In2AsP (space group Cm) by GFN1-xTB (tight binding) -> volume 27.2 Å3/atom
AgAl4 (space group R-3m) by EAM (force field) -> volume 16.6 Å3/atom
TaSnSe4 (space group P2/m) by PBE+D3(BJ) -> volume 24.2 Å3/atom
K3TaNb2O9 (space group Amm2) by r2SCAN -> volume 12.9 Å3/atom
Mg5AlIn (space group C2/m) by PBE -> volume 22.4 Å3/atom
SnPb2Se2Te (space group Immm) by PBEsol -> volume 29.2 Å3/atom
Ag3AuS2 (space group R32) by MACE-MPA-0 (machine-learned potential) -> volume 25.0 Å3/atom; vs experimental value: Ag3AuS2 (P4132): volume = 19.13 Å³/atom (diffraction)
fluorite-type CoSi2 (space group Fm-3m) by PET-OMat-S (machine-learned potential) -> volume 12.8 Å3/atom; vs experimental value: volume = 12.87 Å³/atom (diffraction)